Computed values

Crystal	Symmetry	Case	Theory	Remark	Highest phonon wavenumber at q = 0 (without LO–TO splitting) [cm^-1]	lab value
zinc-blende ZnSe	F4̄3m	uniaxial [110] strain of +2.25%	r2SCAN	without LO-TO splitting	204	unstrained ZnSe (zinc blende, F-43m): highest zone-centre phonon 205 cm⁻¹ (powder, 300 K, Raman scattering)
ZnIrHfY	F4̄3m	-	MACE-MPA-0 (machine-learned potential)	without LO-TO splitting	173	-
CsCl-type RuSi	Pm-3m	-3.6% uniaxial strain along [111]	PBEsol	without LO-TO splitting	334	-
AgCu	P6/mmm	using the CuIn cell parameters	PBEsol	without LO-TO splitting	192	-